First-principles data

PET-OMAD-S+D3(BJ) (machine-learned potential) gives silicon carbide [#136] a volume of 10.6 Å³/atom. Experimentally, SiC (R3m) has a volume of 10.33 Å³/atom (diffraction).
SevenNet-0 (machine-learned potential) gives RbO2Cl [#63] ((001)-plane biaxial strain: -1%) (remark: doubtful: it relaxed to a cell whose proportions differ from the given one's by over 8%) a volume of 21.9 Å³/atom.